{"formula": "beta-cristobalite silica", "sg": "I-42d, #122", "case": "uniaxial strain ε = +2% along [110]", "xc": "PBEsol", "remark": "without LO-TO splitting", "top zone-centre optical mode [1/cm]": 1119, "expt.": "unstrained SiO2 (rutile (stishovite), P42/mnm): highest zone-centre phonon = 967 cm⁻¹ (Raman scattering)"}
{"formula": "hexagonal LiTaTe2", "sg": "P6_3/mmc, #194", "xc": "PET-OMat-S (machine-learned potential)", "lowest ω_opt(Γ) (< 0 if imaginary) [1/cm]": 34.22}
{"formula": "rhombohedral Rb3LuCl6", "sg": "R-3, #148", "xc": "optPBE-vdW", "E_f [eV per atom]": -2.36}
{"formula": "trigonal Sn2PtS4Se2", "sg": "P3m1, #156", "xc": "HSE06+D3(BJ)", "elastic stiffness coefficient c13 [GPa]": 24.03, "elastic stiffness coefficient c33 [GPa]": 37.63, "elastic stiffness coefficient c44 [GPa]": 17.54, "Poisson's ratio (Voigt–Reuss–Hill average)": 0.242}
{"formula": "trigonal lithium iodide (LiI)", "sg": "P-3m1, #164", "case": "uniaxial strain ε = +1% along [1-100]", "xc": "HSE06+D3", "a-axis length [Å]": 4.637, "c lattice constant [Å]": 7.053, "calculated density [g/cm³]": 3.412, "mean nearest-neighbour distance [Å]": 2.737, "minimum first-shell distance around I [Å]": 2.737, "longest I bond length in the first coordination shell [Å]": 2.817, "expt.": "unstrained LiI (Fm-3m): density = 4.08 g/cm³ (298 K, Eu-activated)"}
{"formula": "rhombohedral Na3HgF6", "sg": "R3, #146", "case": "P = 12 GPa", "xc": "PET-MAD-S 1.6 (machine-learned potential)", "lowest ω_opt(Γ) (< 0 if imaginary) [1/cm]": 101.7}
{"formula": "rhombohedral ordered Sn0.125Si0.875", "sg": "R3m, #160", "xc": "PBEsol", "remark": "without LO-TO splitting", "top zone-centre optical mode [1/cm]": 488}
{"formula": "NbNi2", "sg": "P6/mmm", "xc": "PBEsol", "electronic density of states near the Fermi level (within about 0.2 eV) [states/eV per atom]": 1.346, "mean carrier speed at the Fermi energy [10⁵ m/s]": 3.187}
{"formula": "2-manganese tetraphosphide", "case": "biaxially strained by +2% in the (010) plane", "xc": "PBEsol", "remark": "without LO-TO splitting", "top zone-centre optical mode [1/cm]": 510}
{"formula": "trigonal BaMnZnF6", "sg": "P312, #149", "xc": "PBEsol+U", "average electron effective mass [m0]": 0.52}
{"formula": "tetragonal Sr2IrH5", "sg": "I4mm, #107", "case": "uniaxial strain ε = +3.6% along [001]", "xc": "r2SCAN", "remark": "without LO-TO splitting", "top zone-centre optical mode [1/cm]": 1992}
{"formula": "orthorhombic MoRh2", "sg": "Cmcm, #63", "xc": "HISS+SOC", "electronic density of states near the Fermi level (within about 0.2 eV) [states/eV per atom]": 0.491}
{"formula": "Ti2V2CN3", "sg": "Pm", "xc": "PBEsol", "E_f [eV per atom]": -1.37}
{"formula": "rhombohedral MgHgSeTe", "sg": "R3m, #160", "xc": "HSE06", "theoretical bandgap energy [eV]": 1.01}
{"formula": "CsK3S2", "sg": "P-4m2", "xc": "LDA", "average electron effective mass [m0]": 0.34}
{"formula": "MgAu2ZnGa", "sg": "P3m1", "xc": "r2SCAN", "volume [Å3/atom]": 18.2}
{"formula": "TiPt2Se6", "sg": "P-3m1", "case": "at 4 GPa", "xc": "r2SCAN", "electronic density of states near the Fermi level (within about 0.2 eV) [states/eV per atom]": 0.235}
{"formula": "B6P5N", "sg": "P-62m", "xc": "GFN1-xTB (tight binding)", "harmonic average of the effective mass of holes over crystal directions [m0]": 0.295, "largest normal-mode wavenumber at the simulation cell's Brillouin-zone center [1/cm]": 1087}
{"formula": "hexagonal yttrium dialuminide (YAl2)", "sg": "P6/mmm, #191", "xc": "r2SCAN", "a-axis length [Å]": 4.515, "c lattice constant [Å]": 3.580, "calculated density [g/cm³]": 3.755, "mean nearest-neighbour distance [Å]": 2.792, "minimum first-shell distance around Y [Å]": 3.162, "longest Y bond length in the first coordination shell [Å]": 3.580, "expt.": "YAl2 (Fd-3m): density = 3.933 g/cm³ (X-ray density)"}
{"formula": "monoclinic Na2TiCrS4", "sg": "P2/m, #10", "xc": "PBEsol+DMFT", "largest lasting magnetic moment of any d shell in the paramagnetic regime [μB]": 3.269, "highest instantaneous on-site magnetic moment of the d electrons [μB]": 3.473}
{"formula": "tetragonal Mg2AuCu", "sg": "P4/mmm, #123", "xc": "PBEsol", "lowest ω_opt(Γ) (< 0 if imaginary) [1/cm]": 45.87}
{"formula": "orthorhombic SrCaPt2Ge2Si4", "sg": "Amm2, #38", "xc": "optB88-vdW", "E_f [eV per atom]": -0.60}
{"formula": "cubic perovskite cesium tantalate", "xc": "PBEsol", "B0 [GPa]": 195}
{"formula": "monoclinic SnCl3", "sg": "C2/m, #12", "xc": "rVV10", "lowest ω_opt(Γ) (< 0 if imaginary) [1/cm]": 30.25}
{"formula": "Ta2GeSi3", "sg": "Amm2", "xc": "r2SCAN", "calculated density [g/cm³]": 9.635, "mean nearest-neighbour distance [Å]": 2.693, "a-axis length [Å]": 4.664, "b lattice parameter [Å]": 4.665, "c lattice constant [Å]": 8.218, "mean distance between the tantalum site and the 10 closest atoms [Å]": 2.712}
{"formula": "rhombohedral CdHg6S7", "sg": "R3m, #160", "xc": "PBEsol", "lowest ω_opt(Γ) (< 0 if imaginary) [1/cm]": 15.94}
{"formula": "cubic NbCoNiAl", "sg": "F-43m, #216", "case": "P = 1.5 GPa", "xc": "HSE06", "theoretical bandgap energy [eV]": 0.00}
{"formula": "NaCl-type strontium selenide", "xc": "HSE06+BSE", "binding energy of the lowest zero-momentum exciton [eV]": 0.305, "lowest dipole-allowed exciton energy [eV]": 3.408, "BSE refractive index at 589 nm": 2.496, "expt.": "refractive index = 2.22 (at 589 nm)"}
{"formula": "tetragonal GdSnC", "sg": "P4/nmm, #129", "xc": "HSE06", "remark": "doubtful: it relaxed to a cell whose proportions differ from the given one's by over 8%", "E_f [eV per atom]": 0.43}
{"formula": "rhombohedral CaSc2ZrO6", "sg": "R3, #146", "case": "P = 7.5 GPa", "xc": "r2SCAN", "remark": "without LO-TO splitting", "top zone-centre optical mode [1/cm]": 697}
{"formula": "3R-MoSSe", "sg": "R3m", "case": "at 6 GPa", "xc": "GFN1-xTB (tight binding)", "remark": "doubtful: it relaxed to a cell whose proportions differ from the given one's by over 8%", "volume [Å3/atom]": 17.2}
{"formula": "orthorhombic Nb2CN", "sg": "Amm2, #38", "xc": "PBEsol+DMFT", "largest lasting magnetic moment of any d shell in the paramagnetic regime [μB]": 0.057, "highest instantaneous on-site magnetic moment of the d electrons [μB]": 1.645, "quasiparticle mass enhancement factor m*/mb": 1.059}